BeZn2CdSe4 (P-42m, no. 111) by GGA-PBEsol => CBM effective mass 0.12 m_0
Ti2GeO6 (P-31m) by HSE => theoretical density 5.043 g/cc, mean nearest-neighbour distance 1.928 Å, unit cell dimension a 4.881 Å, lattice constant c 4.219 Å, avg. NN distance at the Ge site (6 neighbors) 1.924 Å
Ni2CuIn (P4/mmm, no. 123) by SevenNet-0 (machine-learned potential) => lowest ω_opt(Γ) (< 0 if imaginary) 91.44 cm⁻¹
RuB2 (Pmmn, no. 59), +1% (100) biaxial strain by vdW-DF3-opt1 => atomic volume 9.1 Å³/atom; vs measured: unstrained RuB2 (Pmmn): volume = 8.97 Å³/atom (diffraction)
Heusler FeCo2Sn (Fm-3m, no. 225) by HSE => atomic volume 13.4 Å³/atom
Cd2STe (P-4m2, no. 115), +2.4% [100] uniaxial strain by GGA-PBEsol => computed E_gap 0.40 eV
CrSnO2 (P63/mmc, no. 194), -0.75% (11-20) biaxial strain by HSE => net magnetization 0.74 μB/atom
TaVMoRu (P4mm, no. 99), +1.5% (100) biaxial strain by PET-MAD-S 1.6 (machine-learned potential) => strain energy 8.897 meV atom⁻¹, mean biaxial stress (tension positive) 6.141 GPa
BSi2As (I-42d, no. 122) by SevenNet-0 (machine-learned potential) => atomic volume 17.1 Å³/atom
NaAgLiSb (P63mc, no. 186), +0.5% (0001) biaxial strain by GGA-PBEsol (remark: without LO-TO splitting) => highest phonon wavenumber at q = 0 (without LO–TO splitting) 326 cm⁻¹
In4N3Sb (Pmm2, no. 25) by GGA-PBEsol => D(E) averaged from about 0.4 eV below to about 0.4 eV above E_F 0.171 states/eV per atom
Sc2IrCo (Fm-3m, no. 225) by GGA-PBEsol => D(E) averaged from about 0.2 eV below to about 0.2 eV above E_F 0.347 states/eV per atom, Fermi velocity averaged over the Fermi surface 4.609 10⁵ m/s, spin polarization near the Fermi level 32.83 %, maximum site-projected spin moment 0.421 μB
Ir3Pt (P4/mmm, no. 123) by HISS => computed E_gap 0.00 eV
Pd2Si3 (P63/mmc, no. 194), +2.4% [0001] uniaxial strain by rev-vdW-DF2 => computed E_gap 0.00 eV
TaN (Cmcm, no. 63) by r²SCAN+SOC => atomic volume 10.7 Å³/atom; vs measured: TaN (P6/mmm): volume = 11.31 Å³/atom (diffraction)
NaBiZr2O6 (R3) by GGA-PBEsol => elastic stiffness coefficient c13 66.54 GPa, elastic stiffness coefficient c33 162.5 GPa, elastic stiffness coefficient c44 60.97 GPa, Hill-averaged Poisson ratio 0.272, longitudinal wave speed c_L in a polycrystal 5.603 km s⁻¹, S-wave velocity of the polycrystalline material 3.134 km s⁻¹
Y2ZrC3 (C2/m) by r²SCAN => atomic volume 15.2 Å³/atom
B19 TiPd (Pmma, no. 51) by GGA-PBEsol => lowest ω_opt(Γ) (< 0 if imaginary) 79.47 cm⁻¹
Cd2Pb2SSe2Te (Amm2, no. 38) by TM => orientationally averaged effective hole mass (harmonic average) 0.612 m_0
In2Al3As2Sb3 (R3m, no. 160) by HSE => computed E_gap 0.95 eV
ZnHgO2 (C2/c), -3% biaxial strain in the (001) plane by DD-PBE0 => computed direct band gap 2.220 eV
Ba4SSe3 (P4/mmm) by DFT-LDA (remark: doubtful) => CBM effective mass 0.39 m_0
HfAuMg2 (F-43m, no. 216) by HSE (remark: without LO-TO splitting) => highest phonon wavenumber at q = 0 (without LO–TO splitting) 289 cm⁻¹
CsRbIn2I4 (C2, no. 5) by GGA-PBEsol => longitudinal wave speed c_L in a polycrystal 1.783 km s⁻¹, S-wave velocity of the polycrystalline material 0.835 km s⁻¹, θ_D^el 77.85 K